Calculated properties

When Al₃Ga₃As₄P₂ [Cm] is calculated with r2SCAN+D3(BJ), the calculated electronic band gap is 1.73 eV.
We ran PW91 on La₂HfTiO₇ [Imma] (remark: doubtful) and found that its electron effective mass is 1.56 mₑ.
When MoReS4 [C2/m] is calculated with PBE+D3(BJ), the unit-cell parameter a is 24.71 Å, the cell length b is 3.112 Å, the unit-cell edge length c is 5.447 Å, the ρ_calc is 6.668 g/cm3, the mean nearest-neighbor separation is 2.385 Å and the angle between the a and c axes of the conventional cell is 102.6 °.
We ran HSE06@PBE on PbBr2 [P63mc] and found that its calculated electronic band gap is 3.31 eV. As measured, PbBr2 (Pnma) has an optical gap of 3.93 eV (8 K, two-photon excitation spectroscopy).
We ran DFT (LDA) on the (110) ScPdZnAl surface [F4̄3m] (d_slab = 9.0 Å) and found that its E_vac − EF is 3.94 eV.
When the (100) ZnAuGe₂ surface [Pmn2₁] (d_slab = 8.0 Å) is calculated with DFT-PBE, the average DOS within approximately ±0.2 eV of the Fermi level is 0.336 states/eV per atom.
When Zr3VC4 [Pm-3m] is calculated with DFT-PBEsol, the average DOS within approximately ±0.4 eV of the Fermi level is 0.370 states/eV per atom.
We ran r2SCAN+D3(BJ) on Bi_Se in TaWS₂Se₂ [P6̄m2] (1 out of 8) (remark: doubtful: the cells may differ in a second way, such as a distortion that only some of them made, so their differences needn't come from the stated change) and found that its average DOS within approximately ±0.4 eV of the Fermi level is 0.431 states/eV per atom.